Simulation summary

t-Se was studied in revPBE+D3(BJ), where its lowest Γ-point phonon frequency excluding acoustic modes (imaginary reported as negative) equals 134.8 cm⁻¹. Within PBEsol, cubic intermetallic Pt₃Hg (Pm3̄m) (+1.6% biaxial strain in (111), no Poisson relaxation) is found to have a lowest Γ-point phonon frequency excluding acoustic modes (imaginary reported as negative) of 89.43 cm⁻¹. trigonal intermetallic RuIr₂Co₃ (P3m1) was studied in MACE-MPA-0 (machine-learned potential), where its lowest Γ-point phonon frequency excluding acoustic modes (imaginary reported as negative) equals 70.84 cm⁻¹. Within SevenNet-0 (machine-learned potential), Hf8C5 (R-3m) is found to have a lowest Γ-point phonon frequency excluding acoustic modes (imaginary reported as negative) of 108.9 cm⁻¹. tetragonal ordered Ga₀.₂₅Al₀.₇₅P₀.₅Sb₀.₅ (P4̄m2) was studied in r2SCAN+D3(BJ), where its lowest Γ-point phonon frequency excluding acoustic modes (imaginary reported as negative) equals 40.02 cm⁻¹. cubic intermetallic ZrRh₃ (Pm3̄m) (lattice fixed to that of VRh₃) was studied in PBEsol, where its lowest Γ-point phonon frequency excluding acoustic modes (imaginary reported as negative) equals 203.9 cm⁻¹. Bi2Sc2Se3Te3 (Cm) was studied in PET-OMat-S+D3(BJ) (machine-learned potential), where its lowest Γ-point phonon frequency excluding acoustic modes (imaginary reported as negative) equals 31.97 cm⁻¹. Within PET-MAD-S 1.6 (machine-learned potential), trigonal intermetallic Pd₂Mg₃ (P3̄m1) is found to have a lowest Γ-point phonon frequency excluding acoustic modes (imaginary reported as negative) of 114.1 cm⁻¹. tetragonal ordered Zr₀.₅Hf₀.₅O₂ (I4̄m2) ((001)-plane biaxial strain: -1.5%) was studied in PBEsol, where its lowest Γ-point phonon frequency excluding acoustic modes (imaginary reported as negative) equals 108.2 cm⁻¹, its mean high-frequency relative permittivity equals 4.295, its n∞ (orientational average) equals 2.072 and its birefringence (ne − no) equals -0.039. When PbZr0.5Ti0.5O3 (alloy, P4mm) is measured, the refractive index is 2.54 (film, ellipsometry at 633 nm). When PbZr0.5Ti0.5O3 (perovskite, P4mm) is measured, the electronic permittivity is 5.64 (film, spectroscopic ellipsometry). Pb2ZrTiO6 (P4mm) was studied in PBE, where its lowest Γ-point phonon frequency excluding acoustic modes (imaginary reported as negative) equals 46.30 cm⁻¹, its mean high-frequency relative permittivity equals 6.171, its n∞ (orientational average) equals 2.484 and its birefringence (ne − no) equals -0.085. hexagonal MoSSe (P6₃mc) was studied in PBE+D3(BJ), where its lowest Γ-point phonon frequency excluding acoustic modes (imaginary reported as negative) equals 33.49 cm⁻¹. Hg2SSe (P-4m2) was studied in PBEsol, where its lowest Γ-point phonon frequency excluding acoustic modes (imaginary reported as negative) equals 18.93 cm⁻¹. Within PBEsol, β-Sn ((001)-plane biaxial strain: -1%) is found to have a lowest Γ-point phonon frequency excluding acoustic modes (imaginary reported as negative) of 45.13 cm⁻¹. rutile NiF₂ was studied in PBEsol (remark: doubtful), where its lowest Γ-point phonon frequency excluding acoustic modes (imaginary reported as negative) equals 99.31 cm⁻¹. Within PBE, cubic intermetallic YAuAl (F4̄3m) is found to have a lowest Γ-point phonon frequency excluding acoustic modes (imaginary reported as negative) of 132.3 cm⁻¹. Within PET-MAD-S 1.6 (machine-learned potential), trigonal TaSi₂C₃ (P3m1) is found to have a lowest Γ-point phonon frequency excluding acoustic modes (imaginary reported as negative) of 72.48 cm⁻¹.